Calculated properties

| compound | space group | system | functional | remark | bulk modulus [GPa] | observed |
|---|---|---|---|---|---|---|
| Cu4GaNbO8 | I-4m2 | - | PET-OMat-S (machine-learned potential) | - | 70 | - |
| Ge1 S4 Sn1 | I-4 | - | PET-OMAD-S (machine-learned potential) | - | 17 | - |
| Mn6AuAlC2 | P4/mmm | - | MACE-MPA-0 (machine-learned potential) | - | 152 | - |
| TaSbO5 | Pm | - | MACE-MPA-0 (machine-learned potential) | doubtful | 183 | - |
| Ge1 Hf1 O8 Si2 | C2/m | - | PBEsol | - | 260 | - |
| rock-salt ScN | Fm-3m | - | PBE | - | 199 | bulk modulus 221 GPa (powder, synchrotron XRD in a diamond anvil cell to 53.9 GPa) |
| Ga4PAs3 | Amm2 | on the lattice of Al4PAs3 | GFN1-xTB (tight binding) | - | 95 | - |
| alpha-GeSe | - | - | rVV10 | - | 28 | bulk modulus 37.9 GPa |
| hafnium nickel germanide (HfNiGe) | F-43m | same cell size and shape as HfNiSn | PET-OMat-S (machine-learned potential) | - | 80 | - |
| cadmium zinc sulfide (CdZnS<sub>2</sub>) | I-42d | - | Stillinger-Weber (force field) | - | 72 | - |
| scandium yttrium gallium nitride (ScYGaN<sub>3</sub>) | C2/c | - | PBE | - | 168 | - |
| antifluorite Ca<sub>2</sub>Si | - | - | PBE | - | 37 | - |